PbCuTe2 (P4/nmm) by DFT (r2SCAN) → calculated band gap Eg 0.00 eV
WSnS3Te (Imm2), (110) surface, film 10.5 angstroms in thickness by r2SCAN+rVV10 (remark: doubtful: it includes the strain energy of another functional's geometry) → surface energy γ 0.38 J/m²
YbCo2 (Fd-3m) by DFT (PBEsol) (remark: doubtful) → mean density of states in a window of roughly ±0.4 eV centred on EF 1.280 states/eV per atom, electron spin polarization in an energy window around EF -49.36 %
LaCuAlSi2 (I-4m2), (100) surface, film 8.1 angstroms in thickness by PET-OMat-S (machine-learned potential) → surface energy γ 0.98 J/m²
HfRhNiZn (I-4m2), (100) surface, film 4.0 angstroms in thickness by AM05 (remark: doubtful: it includes the strain energy of another functional's geometry) → surface energy γ 2.30 J/m²
Pb3ZnSTeSe2 (Amm2) by DFT (r2SCAN) → frequency of the highest optical mode at Γ in the computed cell 216.1 cm-1
RuInO4 (P2/c), (010) surface, film 11.4 angstroms in thickness by DFT (r2SCAN) (remark: not the ground state) → IP 5.81 eV
Sr2FeO3Cl (P4/nmm) by LDA+U → mean density of states in a window of roughly ±0.4 eV centred on EF 0.018 states/eV per atom, maximum spin magnetic moment on a single atom 4.103 μB [experiment: ordered moment = 3.929 μB (for Fe, 4 K, neutron powder diffraction)]
ScInAlN3 (P2/m), substitutional Si impurity at the Al site, 1 out of 4 by PET-OMat-S+D3(BJ) (machine-learned potential) → substitutional energy 1.46 eV
VPd2Ag (P4/mmm), substitutional Cu impurity at the Pd site, 1 out of 16 by AM05 (remark: doubtful: it includes the strain energy of another functional's geometry) → substitutional energy 0.60 eV
Y2Cu2O5 (C2/m), (010) surface, 3.9 Å film by DFT (r2SCAN) → CBM depth below vacuum 4.50 eV
Y3Ru2In (P4/mmm) by DFT (PBEsol) (remark: without LO-TO splitting) → highest phonon wavenumber at q = 0 (without LO–TO splitting) 215 cm-1
YPd5Sn (P4/mmm), neutral Pd-on-Sn antisite defect, supercell size: 28 atoms, reference: pure elements by PET-OMat-S (machine-learned potential) → E_f 2.49 eV
In6Ga2TeSe7, neutral Te-on-Ga antisite (next to 1 In, 1 Se and 2 Te) in a sheet, 32-atom cell by AM05 → IP 5.10 eV
In3Ga2Sb5 (I-4m2), (100) surface, film 4.5 angstroms in thickness by r2SCAN+SOC (remark: doubtful: it includes the strain energy of another functional's geometry) → surface energy γ 0.40 J/m²
Ca2Pb3As3O12Cl (P6_3/m) by DFT-LDA → volume 14.5 Å3/atom [experiment: volume = 15.23 Å³/atom (diffraction)]